Calculated properties

We ran r²SCAN on monoclinic LaTaO₄ and found that its calculated density is 7.78 g/cm^3, its formation energy with respect to competing phases is -54 meV atom⁻¹ and its cohesive energy (E_coh) is 7.40 eV per atom.
We ran GGA-PBEsol on LiSc₂O₃ [I4₁/amd] and found that its ΔEf is -3.08 eV per atom.
When ThIr2Si2 [P4/nmm] is calculated with DFT-LDA, the inverse absorption coefficient α⁻¹ at 30.4 nm from time-dependent density functional theory is 22.6 nm, the inverse absorption coefficient α⁻¹ at 58.4 nm from time-dependent density functional theory is 9.6 nm, the TDDFT reflectance at 30.4 nm is 1.36 % and the TDDFT reflectance at 58.4 nm is 11.4 %.
We ran r²SCAN on CaMg2Au [Cmcm] and found that its α_sol (flat surface) is 27 %, its negative of the ratio of the real to the imaginary part of the permittivity at 350 nm is 1.85, its optical reflectivity at a wavelength of 350 nm is 70 %, its luminous transmittance in daylight (10 nm film) is 35 %, its difference in %R between polarizations (λ = 350 nm) is 11 points and its second-largest principal plasma energy ħω_p as a fraction of the largest is 0.95.
When In₂Si₂Te₃Se₃ [R3] is calculated with rev-vdW-DF2, the mean atomic volume is 28.1 A^3/atom.
When BaPdAs [P6₃/mmc] is calculated with r²SCAN, the mean atomic volume is 26.2 A^3/atom.
When CaPdGa₂ [Cmcm] is calculated with r²SCAN, the net spin moment is 0.00 μ_B/atom.
When RbAgO [I4/mmm] is calculated with r²SCAN, the net spin moment is 0.00 μ_B/atom.
When Bi₂O₂BrCl₃ [P2₁/m] is calculated with r2SCAN+rVV10, the mean atomic volume is 21.8 A^3/atom.
When GeSiH [P3̄m1] is calculated with r2SCAN+rVV10, the ΔEf is 0.04 eV per atom.
When Sr(HF)₂(HF₂)F [P1] (gap: G0W0, wavelength: 150, thickness: 500) is calculated with an independent-particle absorption spectrum (r2SCAN, shifted to G0W0's gap), the calculated absorption onset relative to the band gap is 0.26 eV, the n(150 nm) is 1.38 and the birefringence at a wavelength of 150 nm is 0.054.
We ran r²SCAN on NaMgH₃ [R3̄c] and found that its ΔEf is -0.30 eV per atom. When NaMgH3 (Pnma) is measured, the formation enthalpy is -0.301 eV per atom (from hydrogen's equilibrium pressures).
We ran the Bethe-Salpeter equation (on r2SCAN's bands) on Rb2SnO2 [P21/m] and found that its BSE binding energy of the lowest singlet exciton is 0.507 eV, its splitting between the lowest singlet and the lowest bright exciton is 86 meV, its energy spacing from the lowest singlet exciton (S1) to the first nondark one is 86 meV, its first bright exciton's total oscillator strength is 1.10 per nm³, its f_osc (first bright exciton, optimal polarization) is 3.3 per nm³ and its singlet–triplet energy gap ΔEST is 253.9 meV.
When CuNbOCl₄ [C2] is calculated with r2SCAN+rVV10, the net spin moment is 0.00 μ_B/atom.
We ran DD-RSH-CAM with spin-orbit coupling on InBr [Cmcm] and found that its calculated energy band gap is 1.51 eV. As measured, it has a band gap of 2.13 eV (an indirect exciton gap, at 2 K, by wavelength-modulated absorption, on a single crystal).
We ran linear response in PBEsol on CaInSn₂ [P4/mmm] and found that its EPC constant λ is 0.74.
When CaH [P4/nmm] is calculated with isotropic Eliashberg theory in r2SCAN, the isotropic Migdal–Eliashberg critical temperature is 0.0 K.
When Sr₂Cu₂I [P6̄m2] is calculated with r²SCAN, the mean atomic volume is 29.2 A^3/atom.
When Dy₂Tl₅In [P4/mmm] is calculated with r²SCAN, the calculated density is 11.68 g/cm^3, the formation energy with respect to competing phases is -1 meV atom⁻¹ and the density of states at the Fermi level is 0.45 per eV per atom.
When RbIn4Br5 [P4] is calculated with r2SCAN+rVV10, the ΔEf is -0.95 eV per atom.
We ran GGA-PBEsol on YAl₂ [P6₃/mmc] and found that its net spin moment is 0.00 μ_B/atom.
We ran r2SCAN+rVV10 on monoclinic GeP and found that its ΔEf is -0.02 eV per atom. Measurements on it find a formation enthalpy of -21 kJ/mol (298.15 K).
We ran HSE on Li₃Zn₃Sb₂As [Imm2] and found that its calculated energy band gap is 1.20 eV.
When La₃CuSnS₇ [P6₃] is calculated with r²SCAN, the highest piezoelectric coupling k² for thickness-longitudinal vibration is 18.1 %, the maximum longitudinal piezoelectric strain coefficient is 66.0 pC/N, the maximum longitudinal piezoelectric constant e33 is 1.49 C/m2, the max. clamped-film piezoelectric constant e31,f is 1.66 C/m2, the maximum longitudinal piezoelectric voltage coefficient is 229.1 mV m/N and the maximum piezoelectric energy-harvesting FOM (e31,f)²/(ε_0ε_r) is 12.8 GPa.
We ran an independent-particle absorption spectrum (r2SCAN, shifted to HSE06's gap) on HgTe2O5 [Pbcn] and found that its birefringence at a wavelength of 589 nm is 0.025, its n(589 nm) is 2.15 and its calculated absorption onset relative to the band gap is 0.48 eV.
We ran GGA-PBEsol on TiVGaC [P6̄m2] and found that its phonon-limited resistivity along the most conductive direction at room temperature is 30.46 micro-ohm cm, its resistivity anisotropy ρ_max/ρ_min is 1.80, its electron-phonon resistivity at 77 K in the Ziman approximation is 3.76 micro-ohm cm, its temperature coefficient of resistivity (TCR) due to electron-phonon scattering at room temperature is 0.41 % per K, its Drude scattering time τ at room temperature is 16.4 fs and its unscreened plasma energy ħω_p calculated with the PBEsol functional is 2.89 eV.
We ran r²SCAN on CsHfIO6 [Imma] and found that its high-frequency relative permittivity is 3.75.
We ran GW (G₀W₀@r2SCAN) on RhOF [F4̄3m] and found that its calculated energy band gap is 3.26 eV.
When BaTeI [P2₁/c] is calculated with r2SCAN+rVV10, the calculated density is 5.51 g/cm^3, the formation energy with respect to competing phases is -18 meV atom⁻¹ and the cohesive energy (E_coh) is 3.84 eV per atom.
When YBiN₂ [R3̄m] is calculated with r2SCAN+rVV10, the net spin moment is 0.00 μ_B/atom.
When PdTeI [P4₂/mmc] is calculated with r2SCAN+rVV10, the optical transmission window width above the lowest-energy plasmon is 0.00 eV, the width of the energy window where the principal components of Re ε differ in sign is 1.01 eV, the CIELAB chroma is 2, the L* value is 77, the red–green coordinate a* is 1 and the CIE b* is 2.
We ran PBEsol, harmonic on HoZrN₂ [R3̄m] and found that its maximum phonon frequency (PBEsol) is 552 cm-1, its most negative phonon frequency (PBEsol, 0 if no imaginary modes) is 0 cm-1 and its PBEsol frequency of the lowest zone-center optical mode (imaginary given as negative) is 142 cm-1.